Calculated properties

DFT (PBEsol) gives ε-TiH2 in No. 139 (at 12 GPa) (remark: without LO-TO splitting) a highest phonon wavenumber at q = 0 (without LO–TO splitting) of 1470 cm-1.
DFT (PBEsol) predicts that omega-phase Ti (remark: without LO-TO splitting) has a highest phonon wavenumber at q = 0 (without LO–TO splitting) of 224 cm-1.
PET-MAD-S 1.6 (machine-learned potential) predicts that hexagonal Ta2WN3 in No. 187 (remark: without LO-TO splitting) has a highest phonon wavenumber at q = 0 (without LO–TO splitting) of 520 cm-1.
PET-OMAD-S (machine-learned potential) predicts that trigonal PdAuSiSb in No. 156 (remark: without LO-TO splitting) has a highest phonon wavenumber at q = 0 (without LO–TO splitting) of 217 cm-1.
DFT (PBE) gives B1 NaBr (remark: without LO-TO splitting) a highest phonon wavenumber at q = 0 (without LO–TO splitting) of 123 cm-1. Experiment gives NaBr (Fm-3m) a highest zone-centre phonon of 135 cm⁻¹ (film, far-infrared transmission).
DFT (LDA) predicts that B2 CoAl (remark: without LO-TO splitting) has a highest phonon wavenumber at q = 0 (without LO–TO splitting) of 348 cm-1.
DFT (r2SCAN) predicts that hexagonal VNb2CN2 in No. 187 (remark: without LO-TO splitting) has a highest phonon wavenumber at q = 0 (without LO–TO splitting) of 676 cm-1.
DFT (PBEsol) predicts that cubic HfSTe in No. 216 (remark: without LO-TO splitting) has a highest phonon wavenumber at q = 0 (without LO–TO splitting) of 312 cm-1.
DFT (r2SCAN) predicts that B2 PdIn (remark: without LO-TO splitting) has a highest phonon wavenumber at q = 0 (without LO–TO splitting) of 140 cm-1.
MACE-MPA-0 (machine-learned potential) predicts that TaNbSi in P3m1 (remark: without LO-TO splitting) has a highest phonon wavenumber at q = 0 (without LO–TO splitting) of 304 cm-1.
DFT (r2SCAN) gives MoSi2-type Ti2Pd (remark: without LO-TO splitting) a highest phonon wavenumber at q = 0 (without LO–TO splitting) of 317 cm-1.
DFT (PBEsol) gives B2 ScRu in Pm-3m (remark: without LO-TO splitting) a highest phonon wavenumber at q = 0 (without LO–TO splitting) of 220 cm-1.
PET-OMAD-S (machine-learned potential) gives cubic BaCd in No. 221 (remark: without LO-TO splitting) a highest phonon wavenumber at q = 0 (without LO–TO splitting) of 89 cm-1.
DFT (PBEsol) gives alpha-Hf (remark: without LO-TO splitting) a highest phonon wavenumber at q = 0 (without LO–TO splitting) of 104 cm-1.
DFT (PBEsol) predicts that hexagonal La2O2S in No. 164 (at 8 GPa) (remark: without LO-TO splitting) has a highest phonon wavenumber at q = 0 (without LO–TO splitting) of 424 cm-1.
PET-MAD-S 1.6 (machine-learned potential) gives trigonal WMoCSi in No. 156 (remark: without LO-TO splitting) a highest phonon wavenumber at q = 0 (without LO–TO splitting) of 641 cm-1.
DFT (PBEsol) gives rock-salt PbSe in No. 225 (at 2 GPa) (remark: without LO-TO splitting) a highest phonon wavenumber at q = 0 (without LO–TO splitting) of 68 cm-1. Measurements on PbSe (Fm-3m) at ambient pressure find a zone-centre TO phonon of 44 cm⁻¹ (300 K).
DFT (r2SCAN) gives tetragonal TaNb in No. 129 (remark: without LO-TO splitting) a highest phonon wavenumber at q = 0 (without LO–TO splitting) of 212 cm-1.
DFT (PBEsol) predicts that w-BN in No. 186 (+1% biaxial strain in the (10-10) plane) (remark: without LO-TO splitting) has a highest phonon wavenumber at q = 0 (without LO–TO splitting) of 1104 cm-1. When unstrained BN (hexagonal, P63/mmc) is measured, the highest zone-centre phonon is 1370 cm⁻¹ (Lorentz oscillator parameters from literature infrared data).
SevenNet-0 (machine-learned potential) gives L12 Ni3Ge in Pm-3m (remark: without LO-TO splitting) a highest phonon wavenumber at q = 0 (without LO–TO splitting) of 229 cm-1.
DFT (PBEsol) predicts that wurtzite CdTe (at 3 GPa) (remark: without LO-TO splitting) has a highest phonon wavenumber at q = 0 (without LO–TO splitting) of 162 cm-1. As measured, CdTe (F-43m) at ambient pressure has a highest zone-centre phonon of 141 cm⁻¹ (Raman scattering).
DFT (PBEsol) predicts that alpha-Mg3Sb2 (+2% uniaxial strain along [11-20]) (remark: without LO-TO splitting) has a highest phonon wavenumber at q = 0 (without LO–TO splitting) of 243 cm-1.
SevenNet-l3i5 (machine-learned potential) gives rhombohedral Ru5Ir in No. 155 (remark: without LO-TO splitting) a highest phonon wavenumber at q = 0 (without LO–TO splitting) of 223 cm-1.
PET-OMAD-S (machine-learned potential) gives hexagonal Mo2AsB in No. 187 (remark: without LO-TO splitting) a highest phonon wavenumber at q = 0 (without LO–TO splitting) of 602 cm-1.